Computed values

revPBE+D3 predicts that InS (space group I4/mcm) (-1.5% uniaxial strain along [110]) has a volume of 26.0 A^3/atom. In experiments on unstrained InS (Pnnm), the volume is 23.29 Å³/atom (diffraction). SevenNet-0 (machine-learned potential) predicts that HfTi3Si4 (space group Pm) (+2% biaxial strain in the (001) plane, other dimensions held) has a ΔE vs. the undeformed cell of 12.36 meV atom⁻¹ and a half-trace of the in-plane stress tensor (compression negative) of 6.142 GPa. LDA gives rock-salt YS a volume of 19.9 A^3/atom. As measured, it has a volume of 20.65 Å³/atom (diffraction). PBEsol gives a 2D slab of InGaTe2 (remark: doubtful) an E_vac − E_CBM of 3.91 eV. LDA gives a sheet of PbO (on the lattice of SnO) an E_vac − E_CBM of 1.85 eV. SevenNet-0 (machine-learned potential) gives rutile-type CrO2 a volume of 10.0 A^3/atom. When CrO2 (P42/mnm) is measured, the volume is 9.50 Å³/atom (diffraction). LAK gives ZrN (space group P-6m2) a density of states within about 0.2 eV of the Fermi energy of 0.765 states/eV per atom, a mean magnitude of the group velocity on the Fermi surface of 3.038 10⁵ m/s and an energy difference ΔE vs. the rock salt (B1) structure of 386.5 meV atom⁻¹. PET-OMat-S+D3(BJ) (machine-learned potential) predicts that rhombohedral Sb4SeTe5 (space group #166) has a volume of 30.6 A^3/atom. PBE predicts that MgCd7O8 (space group P3m1) (remark: doubtful: it includes the strain energy of another functional's geometry) has a formation energy of -1.18 eV per atom. PET-OMAD-S (machine-learned potential) predicts that a 2D slab of ReSeTe (remark: without LO-TO splitting) has a highest-frequency Γ mode without LO–TO splitting of 234 cm^-1. PBEsol gives rhombohedral Ti3Nb2N5 (space group #166) (biaxial ε∥ = -0.8%, (10-10) plane) a density of states within about 0.2 eV of the Fermi energy of 0.414 states/eV per atom, a ΔE vs. the undeformed cell of 2.291 meV atom⁻¹ and a half-trace of the in-plane stress tensor (compression negative) of -4.568 GPa. r²SCAN gives orthorhombic W2GeSi3 (space group #39) an a of 9.171 Å, a cell length b of 4.587 Å, a lattice parameter c of 7.893 Å, a density ρ of 10.49 g/cm3 and a ⟨dNN⟩ of 2.595 Å.